Computed values

| Crystal | Space group | Case | Method | Remark | Result | experimental value |
|---|---|---|---|---|---|---|
| tetragonal triniobium aluminide (Nb3Al) | P4/mmm | +1.5% shear strain between [110] and [001] | r2SCAN | - | density of states within about 0.2 eV of the Fermi level 0.634 states/eV per atom; energy relative to the unstrained cell 0.597 meV/atom; shear stress 0.742 GPa | - |
| tetragonal MnCo2Ga3 | P4/mmm | on the lattice of MnCo2Al3 | HSE06 | - | density of states within about 0.2 eV of the Fermi level 0.232 states/eV per atom; spin polarisation near the Fermi level -13.34 %; largest spin moment on one atom 4.215 μB | - |
| cubic Co2FeAl | Fm-3m | - | TM | - | density of states within about 0.2 eV of the Fermi level 0.215 states/eV per atom; mean Fermi velocity 7.256 10⁵ m/s; spin polarisation near the Fermi level 94.00 %; largest spin moment on one atom 2.741 μB | CoFe0.5Al0.5 (Pm-3m): ordered moment 2.68 μB (film, 10 nm, for Fe, 300 K, XMCD sum rules) |
| tetragonal CeLu2In3 | P4/mmm | - | LDA | - | density of states within about 0.2 eV of the Fermi level 1.652 states/eV per atom; spin polarisation near the Fermi level 36.32 %; largest spin moment on one atom 0.502 μB | - |
| rhombohedral W4Mo3 | R-3m | +2.4% biaxial strain in the (0001) plane, other dimensions held | HSE06 | - | density of states within about 0.2 eV of the Fermi level 0.377 states/eV per atom; energy relative to the unstrained cell 38.72 meV/atom; mean in-plane stress, positive in tension 15.50 GPa | - |
| trigonal RuNi2Al3 | P-3m1 | - | LDA | - | density of states within about 0.2 eV of the Fermi level 0.505 states/eV per atom | - |
| tetragonal Ag4Ni4Bi | I4/mmm | - | HSE06 | - | density of states within about 0.2 eV of the Fermi level 0.262 states/eV per atom; spin polarisation near the Fermi level -13.19 %; largest spin moment on one atom 1.036 μB | - |
| cubic YbPt | Pm-3m | +2.4% biaxial strain in the (111) plane | r2SCAN | doubtful: the average over energy may be far from the value at the Fermi level itself, and can even change the other way | density of states within about 0.2 eV of the Fermi level 9.858 states/eV per atom | - |